With r2SCAN meta-GGA, we obtain for indium oxyhydroxide (No. 31) a mean atomic volume of 10.0 Å³ per atom. Experiment gives it a volume of 9.80 Å³/atom (diffraction).
Calculations on CsTb$_2$Ag$_3$Se$_5$ (No. 63) with r2SCAN+rVV10 yield a shear modulus of elasticity of 23 GPa and an E-modulus of 61 GPa.
With r2SCAN meta-GGA, we obtain for the (010) surface of CsSbO$_2$ (No. 15) a surface energy γ of 0.13 J m⁻².
With r2SCAN+D4, we obtain for ScSbTe$_3$ (No. 62) a D$_{calc}$ of 5.57 g/cm3 and a formation energy with respect to competing phases of 22 meV/atom.
With r2SCAN+rVV10, we obtain for the (100) surface of MgGa2S4 (I-4) a surface energy γ of 0.79 J m⁻².
With r2SCAN meta-GGA, we obtain for Ti$_4$ZnN$_2$ (No. 63) a shear modulus of elasticity of 124 GPa and an E-modulus of 307 GPa.
With r2SCAN meta-GGA, we obtain for Sc2(SeO3)3 (P63/m) a net spin moment of 0.00 μ_B/atom.
With r2SCAN meta-GGA, we obtain for rock-salt zirconium carbide an enthalpy of formation of -1.00 eV atom⁻¹. As measured, it has a formation enthalpy of -45 kcal/mol (298 K).
Calculations on YMoO$_3$ (No. 62) with r2SCAN+U yield an incompressibility of 186 GPa.
Calculations on BeAl$_2$SiN$_4$ (No. 121) with AFQMC on the volume (with the RPA's size correction) yield a bulk modulus from auxiliary-field quantum Monte Carlo of 212 GPa, an AFQMC equilibrium volume of 9.48 Å³ per atom and an auxiliary-field quantum Monte Carlo correction to the volume of 0.9 %.
Calculations on the (110) surface of CuGaTeS (No. 9) with r2SCAN+rVV10 yield a surface energy γ of 0.59 J m⁻².
Calculations on TaVO$_5$ (No. 62) with r2SCAN meta-GGA yield a V$_{avg}$ (vs. Li, lower cutoff 0.05 V) of 1.01 V, a gravimetric Li capacity (0.05 V lower cut-off) of 859 mAh/g and a volumetric change when discharged against lithium to a 0.05 V cut-off of 31 %.
With r2SCAN meta-GGA, we obtain for Sc2O3 (R-3c) a D$_{calc}$ of 3.92 g/cm3, a formation energy with respect to competing phases of 37 meV/atom and a cohesive energy (E$_{coh}$) of 7.14 eV atom⁻¹. In the lab, Sc2O3 (Ia-3) shows a cohesive energy of 7.03 eV per atom (with the zero-point motion left in, extrapolated to 0 K, from enthalpies of formation and atomisation). In the lab, Sc2O3 (cubic, Ia-3) shows a density of 3.864 g/cm³ (298 K).
With r2SCAN+rVV10, we obtain for Hg5TeSe4 (P3m1) a net spin moment of 0.00 μ_B/atom.
With r2SCAN meta-GGA, we obtain for r-TiAl$_2$ an incompressibility of 118 GPa.
Calculations on Co$_4$Pd$_3$ (No. 139) with r2SCAN meta-GGA yield a computed E$_g$ of 0.00 eV.